Calculated properties

## scheelite-type strontium molybdate in I41/a, tetragonal
HSE06 results
calculated Eg^dir: 5.395 eV
harmonic average of the effective mass of holes over crystal directions: 2.575 m0

## Li9NO3 in Pm-3m, cubic
WC results
calculated Eg^dir: 3.080 eV

## HgAl2Po4 in I-4, tetragonal, (001)-plane biaxial strain: +2%
GAM results
remark: doubtful: the gap is so narrow that the bands may be crossed or inverted
calculated Eg^dir: 0.138 eV

## C20H16Cl4Cu4P4 in P-1, triclinic
rVV10 results
calculated Eg^dir: 1.572 eV

## C2H4O2SSe in Pc, monoclinic, under 3 GPa pressure
HSE06+D3(BJ) results
calculated Eg^dir: 4.342 eV
harmonic average of the effective mass of holes over crystal directions: 1.225 m0

## Sb6S2Te7 in C2/m
r2SCAN+D3(BJ) results
remark: doubtful: the gap is so narrow that the bands may be crossed or inverted
calculated Eg^dir: 0.078 eV

## lithium permanganate in Cmcm, orthorhombic
r2SCANh results
calculated Eg^dir: 2.512 eV
median optical excitation energy: 5.407 eV

## CFN in Imm2, at 1 GPa
HSE06+D3 results
calculated Eg^dir: 7.757 eV
harmonic average of the effective mass of holes over crystal directions: 3.342 m0

## BaMg2Si2O7 in C2/c, +1% uniaxial strain along [100]
r2SCAN results
calculated Eg^dir: 5.492 eV

## ZnSnP14 in Pnma, orthorhombic
HSE06 results
calculated Eg^dir: 1.903 eV
experimental value: band gap = 1.6 eV

## FrLiHgS2 in I-4m2, tetragonal, cell parameters taken from FrLiHgSe2
r2SCAN results
calculated Eg^dir: 1.311 eV

## Mg3Sn2ZnO6 in P4mm, tetragonal, under 6 GPa pressure
rev-vdW-DF2 results
calculated Eg^dir: 1.577 eV